Ca₅Cu₄AuN₅ [P4₂/m] by HSE06 -> calculated least direct gap 1.26 eV, calculated band gap with spin-orbit coupling 1.10 eV
Ca3SnO3Te [Pmn21] by HSE06 -> calculated least direct gap 1.17 eV, calculated band gap with spin-orbit coupling 1.10 eV
TlScO2 [R-3m] by HSE06 -> calculated least direct gap 1.73 eV, calculated band gap with spin-orbit coupling 1.30 eV, density 8.01 g/cm³, energy above competing phases 123 meV/atom
PdAlGeIrTe2 [P21/c] by HSE06 -> calculated least direct gap 0.92 eV
BaHfSeS₂ [Pnma] by HSE06 -> calculated least direct gap 1.78 eV, calculated band gap with spin-orbit coupling 1.64 eV
Cs₃LiCuCl₅ [Pnma] by HSE06 -> calculated least direct gap 4.63 eV, calculated band gap with spin-orbit coupling 4.61 eV
Bi3B5O12 [Pnma] by HSE06+D3 -> calculated least direct gap 5.00 eV, calculated band gap with spin-orbit coupling 4.37 eV, density 6.28 g/cm³, energy above competing phases 18 meV/atom
K2HgGeS4 [I-42m] by HSE06 -> calculated least direct gap 3.26 eV, calculated band gap with spin-orbit coupling 3.20 eV
2H-WS2 [P63/mmc] by HSE06 -> calculated least direct gap 2.29 eV; vs experiment: smallest direct gap = 1.98 eV (300 K, A exciton transition energy, exciton binding not added)
SnSeS [R3m] by HSE06+D3 -> calculated least direct gap 1.55 eV, calculated band gap with spin-orbit coupling 1.14 eV, density 5.39 g/cm³, energy above competing phases 21 meV/atom; vs experiment: SnSeS (alloy, P-3m1): band gap = 1.59 eV (nanostructure, diffuse reflectance)
K₂MgGe [Cmcm] by r2SCANh -> calculated least direct gap 0.81 eV, calculated band gap with spin-orbit coupling 0.46 eV, density 2.08 g/cm³, energy above competing phases 52 meV/atom
α-Y₂Si₂O₇ by HSE06 -> calculated least direct gap 6.68 eV, calculated band gap with spin-orbit coupling 6.54 eV